Calculated properties

Formula  Space group  System  Theory  Remark  Result  measured
PtPdSi  P-62m, No. 189  biaxially strained by -0.5% in the (0001) plane  DFT-PBE  -  wavenumber of the lowest-lying optical phonon at the Brillouin zone centre (negative if imaginary) 50.17 cm^-1  -
Ti5Al2C3  R-3m  -3% biaxial strain in the (0001) plane, other dimensions held  DFT-PBE  -  mean nearest-neighbor separation 2.225 Å; shortest Al nearest-neighbour distance 2.845 Å; longest Al–X distance (X = first-shell neighbor) 2.982 Å  -
Pb4NF4Cl  Cm  -  rVV10  -  formation energy per atom -1.48 eV per atom  -
ordered WS1.25Se0.75  Pm, No. 6  Pm atomic arrangement with 25% mixed pairs  PBE+D3(BJ)  -  relative energy vs. the Pm ordering with 45% heteroatomic pairs 3.742 meV atom⁻¹  -
Ba2TaSnO6  P4/mmm  -  DFT-PBEsol  -  elastic constant C44 69.79 GPa  -
GaVO4 (gallium vanadate)  Cmmm, No. 65  -  DFT-PBEsol  -  lattice parameter a 6.288 Å; lattice constant b 6.586 Å; lattice parameter c 2.854 Å; ρ_calc 5.188 g/cm³; mean nearest-neighbor separation 1.875 Å  -
NaH  Fm-3m  -  DFT-PBE  without LO-TO splitting  ω_max(Γ) 504 cm^-1  highest zone-centre phonon 500.3 cm⁻¹ (powder, zone-centre TO phonon)
MgZnSiGeO6  R3  +1.5% biaxial strain in the (0001) plane  DFT-HSE06  -  calculated bandgap 4.97 eV  -
fcc nickel  -  -  DFT (LDA)  -  cell volume per atom 10.1 Å3/atom  volume 10.94 Å³/atom (diffraction)
SnSi5  P3m1, No. 156  biaxially strained by -1% in the (0001) plane  PET-MAD-S 1.6 (machine-learned potential)  -  energy difference ΔE with respect to the unstrained lattice 2.359 meV atom⁻¹; mean biaxial stress (tension positive) -1.713 GPa  -
Al3PNSb  P3m1, No. 156  -  DFT-PBEsol  -  DOS within ~0.2 eV of EF 0.288 states/eV per atom  -
CsLuFeO3  Imm2, No. 44  -  DFT (LDA)  -  cell volume per atom 14.2 Å3/atom  -
MnBr2 (manganese bromide)  P42/mnm, No. 136  -  DFT (LDA)  not the ground state  calculated bandgap 0.75 eV  MnBr2 (P-3m1): band gap 5.1 eV (film, 2 layers, 1.7 K, scanning tunnelling spectroscopy)
PbCd5S3Se3  Cm, No. 8  -  LAK  doubtful: it includes the strain energy of another functional's geometry  formation energy per atom -0.81 eV per atom  -
ScGaO3  C2/m  -  SevenNet-l3i5 (machine-learned potential)  -  formation energy per atom -2.60 eV per atom  -
SrCaZr2O6  I-42m, No. 121  -  MACE-MPA-0 (machine-learned potential)  -  cell volume per atom 14.0 Å3/atom  -
K3Sb2Cl9  P321, No. 150  biaxially strained by -3% in the (0001) plane  HSE06@PBE  -  calculated bandgap 3.03 eV  -
ordered In0.75Ga0.25Se  P3m1, No. 156  biaxially strained by -1% in the (0001) plane  PBE+D3(BJ)  -  effective mass of electrons 0.09 m0  -
Cr3SnO8  Pmmm, No. 47  -  DFT-PBE  -  ρ_calc 5.334 g/cm³; mean nearest-neighbor separation 1.929 Å; lattice parameter a 3.007 Å; lattice constant b 6.452 Å; lattice parameter c 6.461 Å; avg. NN distance at the Sn site (6 neighbors) 2.032 Å  -
LaHf2TaO8  I-4  -  MACE-MPA-0 (machine-learned potential)  -  formation energy per atom -3.47 eV per atom  -
NbAg  Pmma  -  DFT-r2SCAN  -  cell volume per atom 17.4 Å3/atom  -
HfSi2O6  C222  +5.4% shear strain between [100] and [010]  DFT (LDA)  -  energy difference ΔE with respect to the unstrained lattice 3.847 meV atom⁻¹; shear stress component 1.383 GPa  -
FePtNi2  Pmma  +3% biaxial strain in the (100) plane, other dimensions held  EAM (force field)  -  energy difference ΔE with respect to the unstrained lattice 23.94 meV atom⁻¹; mean biaxial stress (tension positive) 10.10 GPa  -
CdHgSe2  P3m1  +1.2% uniaxial strain along [1-100]  Stillinger-Weber (force field)  -  wavenumber of the lowest-lying optical phonon at the Brillouin zone centre (negative if imaginary) 58.46 cm^-1  -